Calculated properties

Formula & Space group & System & Theory & Remark & Result & experimental value \\
\hline
CrRu3Al2 & Cmmm & - & MACE-MPA-0 (machine-learned potential) & - & GH 129.1 GPa; VRH-averaged elastic modulus E 327.1 GPa; polycrystalline Poisson's ratio ν (Hill average) 0.267; polycrystalline P-wave velocity 6.939 km/s; S-wave velocity of the polycrystalline material 3.915 km/s; Debye temperature from elastic constants 545.3 K & - \\
Ti2CdAu & P21/m & - & GGA-PBEsol & - & formation energy from the elements -0.25 eV atom⁻¹ & - \\
Y2NbIr3 & P63/mmc & - & GGA-PBEsol & - & a-axis lattice constant 5.549 Å; c lattice constant 8.242 Å & - \\
TiSi & Cmmm & neutral Ti vacancy, 32-atom cell, Ti-rich & HSE & doubtful: it includes the strain energy of another functional's geometry & formation energy 1.73 eV & - \\
NiPo & P63/mmc & neutral interstitial Po, periodic cell with 32 atoms & r²SCAN & - & maximum change in position of a host atom 0.550 Å & - \\
MgCdZn2Te4 & P3m1 & - & BEEF-vdW & - & calculated largest energy gap near the Fermi level 0.941 eV; calculated gap between the highest occupied and lowest unoccupied levels 0.941 eV & - \\
ordered Hf0.6Ti0.4S0.4Se1.6 & C2/m & sheet, 2 monolayers & HSE06+D3(BJ) & - & calculated direct gap Eg,dir 0.753 eV & - \\
Cs2STe2Zn2(010) surface & C2/m & 11.0 Å thin film & DFT-LDA & doubtful: it includes the strain energy of another functional's geometry & surface energy σ 0.33 J m-2 & - \\
Cd5PbS3Se3 & Cm & neutral vacant Cd site (site 3 of 5), periodic cell with 36 atoms & r2SCAN0 & - & net spin magnetic moment per cell 2 μ_B; largest single-site spin moment (m_max) 0.219 μ_B & - \\
Sc2ZrCoCu2Al3 & Amm2 & neutral Sc vacancy, 36-atom cell & r²SCAN & - & DOS near EF (about ±0.4 eV) 0.779 states/eV per atom & - \\
Rb2ZrCl4Br2 & C2/m & (010) surface, 3.6 Å film & r2SCAN+SOC & - & E_vac − E_VBM 7.09 eV & - \\
TiMo2SiC4 & P3m1 & - & PET-OMAD-S (machine-learned potential) & doubtful: it relaxed to a cell whose proportions differ from the given one's by over 8%; without LO-TO splitting & highest phonon wavenumber at q = 0 (without LO–TO splitting) 722 cm-1 & - \\
GeNiV(001) surface & Pnma & 14.0 Å thin film & GGA-PBEsol & - & work function Φ 4.48 eV & - \\
TaW3Se8 & Imm2 & Br substituting for Se (site 4 of 4), 1 in 16 & rVV10 & - & DOS near EF (about ±0.4 eV) 0.219 states/eV per atom & - \\
AuInPd(11-20) surface & R-3m & 6.6 Å thin film & rev-vdW-DF2 & - & DOS near EF (about ±0.2 eV) 0.352 states/eV per atom & - \\
TaNiGa & P-6m2 & - & PET-OMat-S (machine-learned potential) & - & mean atomic volume 14.4 A^3/atom & - \\
Al3Zr2(110) surface & P4/m & 4.7 Å thin film & r2SCAN+D3(BJ) & - & DOS near EF (about ±0.2 eV) 0.980 states/eV per atom & - \\
BaCdCs2HgS4 & Cm & - & r²SCAN & - & mean atomic volume 32.5 A^3/atom & - \\
B2Ir2Sr & Fddd & - & GAM & - & DOS near EF (about ±0.4 eV) 0.193 states/eV per atom & - \\
ReO3-type F3Sc & - & - & DFT-LDA & - & bulk elastic modulus 111 GPa & bulk modulus = 60 GPa (powder, high-pressure diffraction in silicone oil) \\
CsCuF3 & P4/mbm & (101) surface, 11.7 Å film & r²SCAN & doubtful & largest single-site spin moment (m_max) 0.770 μ_B & - \\
full-Heusler Ni2SnTi(110) surface & - & 4.3 Å thin film & HSE & doubtful: it includes the strain energy of another functional's geometry & surface energy σ 1.67 J m-2 & - \\
Hf3NbCN2 & I4mm & (100) surface, 9.0 Å film & HSE & - & calculated band gap 0.00 eV & - \\
beta-Ca3N2 & - & Zn replacing Ca, 1/18 substitution & HSE & doubtful: it includes the strain energy of another functional's geometry & substitutional energy 1.38 eV & - \\